First-principles data

| crystal | space group | case | functional | remark | result | measured |
|---|---|---|---|---|---|---|
| rhombohedral CrCo3O8 (chromium cobalt oxide) | R-3m | 2D sheet, 1 layer | PBE+D3(BJ) | doubtful: differences from other cells or methods may come from unequal k-meshes, smearings or other settings | spin polarisation in the vicinity of the Fermi level -28.75 % | - |
| monoclinic InGa4P5 (indium gallium phosphide) | Cm | - | PET-MAD-S 1.6 (machine-learned potential) | - | formation enthalpy -0.48 eV/atom | - |
| Ge3Si3N8 | Cc | O substituting for N (site 5 of 8), 1 in 16 | DFT (LDA) | doubtful: it includes the strain energy of another functional's geometry | substitutional energy -0.18 eV | - |
| orthorhombic FeB4 (iron boride) | Pnnm | (0 1 0) surface plane, 10.5 Å film | DFT (PBE) | doubtful: it includes the strain energy of another functional's geometry | surface energy 3.44 J m⁻² | - |
| rhombohedral InS (indium sulfide) | R3m | 2D sheet, 1 layer | HSE06@PBE | - | computed bandgap energy 2.64 eV | bulk InS (orthorhombic, Pnnm): band gap 1.9 eV |
| hexagonal HfZrN2 (hafnium zirconium nitride) | P-6m2 | substitutional vanadium on the zirconium site, 1 in 9 | vdW-DF-C09 | doubtful: it includes the strain energy of another functional's geometry | substitutional energy 2.19 eV | - |
| orthorhombic Ti2NbCN2 | Amm2 | neutral titanium vacancy (site 1 of 4), 24-atom cell, from the pure elements | DFT (PBEsol) | doubtful: it relaxed to a cell whose proportions differ from the given one's by over 8% | ΔEf 4.67 eV | - |
| trigonal GaAl2Sb3 (gallium aluminum antimonide) | P3m1 | substitutional mercury on the aluminum site (site 1 of 2), 1 in 8 | DFT (r2SCAN) | - | substitutional energy 1.18 eV | - |
| YAuGe | P63mc | (11-20) surface, 6.7 Å film | SevenNet-0 (machine-learned potential) | - | surface energy 0.93 J m⁻² | - |
| tetragonal K2PtCl4 (potassium platinum chloride) | P4/mmm | - | DFT (PBE) | - | lattice parameter a 7.090 Å; lattice parameter c 4.232 Å | a = 7, c = 4.14 Å (H1_5 type) |
| YSc2In2N5 | Imm2 | C substituting for N (site 1 of 5), 1 in 15 | DFT (r2SCAN) | - | substitutional energy 3.70 eV | - |
| stishovite (SiO2) | P42/mnm | (1 0 0) surface plane, 10.6 Å film | HSE06@PBE | - | computed bandgap energy 6.55 eV | bulk SiO2 (P42/mnm): optical gap 8.75 eV (single crystal, 290 K, optical absorption threshold) |
| cubic NiH (nickel hydride) | Fm-3m | (0 0 1) surface plane, 11.2 Å film | DFT (PBEsol) | doubtful | electronic density of states near the Fermi level (within about 0.2 eV) 0.490 states/eV per atom | - |
| tetragonal MoWSe6 (molybdenum tungsten selenide) | P4cc | - | PBE+D3(BJ) | - | volumetric mass density 5.676 g/cm³; mean NN distance 2.351 Å; lattice parameter a 6.190 Å; lattice parameter c 11.51 Å; average distance between W and its 5 nearest neighbours 2.416 Å; average distance between Mo and its 5 nearest neighbours 2.419 Å | - |
| Fe2AlB2 MAB phase(1 0 0) surface | - | 7.2 Å film | DFT (PBEsol) | - | mean NN distance 1.977 Å; film thickness measured between the outermost atomic centers 5.849 Å; minimum interatomic distance 1.756 Å | - |
| monoclinic Sc2TiSiO7(0 1 0) surface | Cm | 4.3 Å film | DFT (PBEsol) | - | electron affinity 2.13 eV | - |